Task: estimate the PBEsol result for BaAg2As2 in I4/mmm, tetragonal.
Answer: ρ 7.409 g/cm³, avg. NN distance rNN 2.812 Å, a-axis length 4.483 Å, c-axis length 11.22 Å and average distance from the Ag site to its 4 nearest neighbors 2.693 Å
In experiments on it, a = 4.603, c = 10.867 Å (single crystal, 295 K, single-crystal and powder X-ray diffraction).

Q: What does PBEsol give for In in I4/mmm?
A: The ρ is 7.457 g/cm³ and the avg. NN distance rNN is 3.280 Å.
Experiment gives it a density of 7.3 g/cm³ (face-centred tetragonal, 293 K).

Task: estimate the PBEsol result for ScAlGaN3 in P3m1, trigonal.
Answer: ρ 5.272 g/cm³, avg. NN distance rNN 2.106 Å, a-axis length 3.022 Å, c-axis length 7.315 Å and average distance from the Al site to its 6 nearest neighbors 2.081 Å

Task: estimate the PBEsol result for antifluorite lithium sulfide (+1.5% (110) biaxial strain).
Answer: ρ 1.652 g/cm³, avg. NN distance rNN 2.453 Å, shortest Li–X distance (X in the first shell) 2.453 Å, maximum first-shell Li–neighbour separation r_max 2.480 Å and εzz (z normal to the (110) plane) -0.656 %
When unstrained Li2S (Fm-3m) is measured, the density is 1.66 g/cm³ (given as specific gravity).

Q: What does PBEsol give for cubic Laves phase ZrW2?
A: The ρ is 14.00 g/cm³, the avg. NN distance rNN is 2.834 Å, the a-axis length is 7.579 Å and the average distance from the W site to its 6 nearest neighbors is 2.680 Å.
Experimentally, it has a density of 14.31 g/cm³ (Cu2Mg type) and a = 7.621 Å (C15).

Q: What does PBEsol give for Zr2TiB6 in R-3m, rhombohedral?
A: The ρ is 5.685 g/cm³, the avg. NN distance rNN is 2.008 Å, the a-axis length is 5.393 Å, the c-axis length is 10.27 Å, the average distance d_avg from Ti to the 12 nearest atoms is 2.477 Å and the average distance d_avg from Zr to the 12 nearest atoms is 2.484 Å.

Task: estimate the PBEsol result for InGa2AlAs4 in I-42m, tetragonal.
Answer: ρ 5.016 g/cm³, avg. NN distance rNN 2.478 Å, a-axis length 5.768 Å, c-axis length 11.56 Å and average distance from the As site to its 4 nearest neighbors 2.501 Å

Q: What does PBEsol give for cubic sodium antimonide in Fm-3m, cubic?
A: The ρ is 3.067 g/cm³, the avg. NN distance rNN is 3.225 Å, the a-axis length is 7.447 Å and the average distance from the Na site to its 8 nearest neighbors is 3.225 Å.
As measured, Na3Sb (hexagonal, P63/mmc) has a density of 2.67 g/cm³ (calculated density).

Q: What does PBEsol give for Hg4Se3S in P-43m, cubic?
A: The ρ is 7.911 g/cm³, the avg. NN distance rNN is 2.600 Å, the a-axis length is 6.081 Å, the average distance d_avg from S to the 4 nearest atoms is 2.567 Å and the average distance d_avg from Se to the 4 nearest atoms is 2.656 Å.

Task: estimate the PBEsol result for NbCu in I41/amd.
Answer: ρ 8.869 g/cm³, avg. NN distance rNN 2.671 Å, a-axis length 3.777 Å, c-axis length 8.214 Å and average distance from the Cu site to its 12 nearest neighbors 2.750 Å

Task: estimate the PBEsol result for HfTaNbC3 in I4mm, tetragonal.
Answer: ρ 11.91 g/cm³, avg. NN distance rNN 2.227 Å, a-axis length 3.179 Å, c-axis length 13.47 Å and average distance from the Hf site to its 6 nearest neighbors 2.256 Å

Task: estimate the PBEsol result for L12 PtAu3.
Answer: ρ 19.81 g/cm³, avg. NN distance rNN 2.856 Å, a-axis length 4.039 Å, average distance d_avg from Pt to the 12 nearest atoms 2.856 Å and average distance d_avg from Au to the 12 nearest atoms 2.856 Å